Crystal  Symmetry  System  Functional  Mn spin moment [Bohr magnetons]  experiment
Cu2MnIn  Fm-3m  -  MS2  3.84  -
MnAl2O4 spinel  Fd-3m  -  r2SCAN+U  4.01  ordered moment 3.91 μB (cubic, for Mn, 4.2 K)
MnBi2Te4  R-3m, No. 166  -  r2SCAN+rVV10  4.47  ordered moment 4.04 μB (for Mn, 10 K, neutron powder diffraction)
B20 MnSi  -  -  LAK  2.46  ordered moment 0.4 μB (cubic B20, for Mn, 0 K)
BaMn2As2  I4/mmm  -  r2SCAN+D3  3.90  ordered moment 3.88 μB (for Mn, at 10 K, by neutron diffraction, on a powder)
helvite (Mn4Be3Si3O12S)  -  -  revPBE  3.99  -
MnBr2  P-3m1, No. 164  -  hybrid DFT (HSE06)  4.57  ordered moment 5 μB (CdI2 type, for Mn)
L12 IrMn3  -  -  r2SCAN0  4.41  ordered moment 2.6 μB (L12 (AuCu3 type), for Mn)
orthorhombic perovskite MnNaF3  -  -  r2SCAN+rVV10  4.21  -
MnSO4  Cmcm  -  DFT-PBEsol  4.06  ordered moment 4.8 μB (for Mn, at 4.2 K, by neutron diffraction, on a polycrystal)
pyrite-type MnTe2  Pa-3, No. 205  -  PBE0  4.55  ordered moment 5 μB (cubic, for Mn, 4.2 K)
Mn3Si  Fm-3m, No. 225  -  DFT-PBE  2.43  ordered moment 1.7 μB (DO3, for Mn, B site, neutron diffraction)
WMnO4  P2/c, No. 13  geometry: r2SCAN+U  PBEsol with its own U and V  4.21  ordered moment 4.6 μB (for Mn, at a low temperature, by neutron powder diffraction, on a polycrystal)
Mn3O4  I41/amd, No. 141  -  RPBE  3.84  ordered moment 3.17 μB (hausmannite, for Mn, 29 K, octahedral B' site)
2-MnP4  -  -  HSE06+D3  0.00  -
Mn5Si3O12  Ia-3d  -  vdW-DF3-opt2  4.24  -
pyrophanite (MnTiO3)  R-3  -  BEEF-vdW  4.03  ordered moment 4.529 μB (for Mn, 5 K, neutron powder diffraction)
L21 AlMnCu2  -  -  r2SCAN+rVV10  3.71  ordered moment 3.7 μB (for Mn, 77 K, neutron diffraction)
Mn3B4  Immm  -  optB88-vdW  1.68  ordered moment 0.44 μB (orthorhombic, for Mn, 4.2 K, Mn II site)
chalcopyrite MnGeAs2  -  -  rVV10  3.62  -
MnSiO3  P21/c  -  hybrid DFT (HSE06)  4.24  -
cubic MnKF3  -  -  r2SCANh  4.22  ordered moment 5 μB (perovskite, for Mn)
Mn2BiO5  Pbam, No. 55  -  vdW-DF3-opt2  2.94  -
Pb2MnO4  P-421c  -  MS2  2.32  -